Calculated properties

- AgCdY₁₀ (#47): r2SCAN meta-GGA cell volume per atom 30.6 Å^3/atom
- Nb5Cr4 (I4/mmm): r2SCAN meta-GGA computed band gap E_g 0.00 eV
- MgGeO3 (R3), -3.6% biaxial strain in the (0001) plane: DFT-LDA computed lowest direct band-gap energy E_dir 3.116 eV [measured: unstrained MgGeO3 (Pbca): optical gap = 5.68 eV (polycrystal, 295 K, diffuse reflectance)]
- Co₃FeNi₂Pt₂ (#115), at a pressure of 4 GPa: TM total magnetic moment per atom 1.29 μB per atom
- Cr₂N₄TiV (#47), at a pressure of 2 GPa: r2SCAN meta-GGA electronic DOS in a window of about ±0.2 eV centered on the Fermi energy 0.552 states/eV per atom, spin polarization ratio near the Fermi energy 54.32 %, largest atomic spin magnetic moment 2.779 μ_B
- CaFSbSe₂ (#129): r²SCAN+D3(BJ) cell volume per atom 22.3 Å^3/atom
- C₄NV₅ (#166): DFT (PBEsol) electronic DOS in a window of about ±0.2 eV centered on the Fermi energy 0.603 states/eV per atom, Voigt–Reuss–Hill shear modulus 218.7 GPa, Hill-averaged Young's modulus 537.5 GPa, elastic stiffness c11 615.4 GPa, elastic stiffness c12 173.3 GPa, elastic stiffness c13 203.5 GPa
- HgMg₆S₂Te₈Zn₃ (#8), (100) in-plane biaxial strain of -1%: PET-MAD-S 1.6+D3(BJ) (machine-learned potential) cell volume per atom 29.2 Å^3/atom
- montroydite (HgO) (#62), (010) in-plane biaxial strain of -1.6%: r²SCAN+D3(BJ) m_e* 0.92 m_e
- rock-salt BaO: PET-OMat-S (machine-learned potential) longitudinal wave velocity of the polycrystalline aggregate 4.513 km s⁻¹, speed of sound (shear waves, polycrystal) 2.542 km s⁻¹, θ_D from the mean sound velocity 300.1 K [measured: longitudinal speed of sound = 4.523 km/s (rock salt, 298 K, adiabatic, Hill average of single-crystal constants, ultrasonic pulse), transverse speed of sound = 2.43 km/s (rock salt, 298 K, adiabatic, Hill average of single-crystal constants, ultrasonic pulse), Debye temperature = 370 K (rock salt, calorimetric, from very high temperature heat capacity)]
- InPt₂Y₂ (#127), (001) in-plane biaxial strain of -1.5%: HSE06 hybrid DFT (remark: doubtful) electronic DOS in a window of about ±0.2 eV centered on the Fermi energy 0.432 states/eV per atom, ΔE vs. the undeformed cell 5.039 meV atom⁻¹
- Au₂Pb₅ (#166): MS1 cell volume per atom 28.5 Å^3/atom
- AlGa₃In₂Zn₂ (#71): DFT (PBEsol) electronic DOS in a window of about ±0.2 eV centered on the Fermi energy 0.334 states/eV per atom
- CaCd₂S₃ (#12), in the unit cell of CaMg₂S₃: DFT (PBEsol) bulk modulus 105 GPa
- NbNiRu₂ (#123), (100) in-plane biaxial strain of -1.2%: DFT-LDA computed band gap E_g 0.00 eV
- Al₄CuSb₄Te (#8): PET-OMAD-S (machine-learned potential) cell volume per atom 28.2 Å^3/atom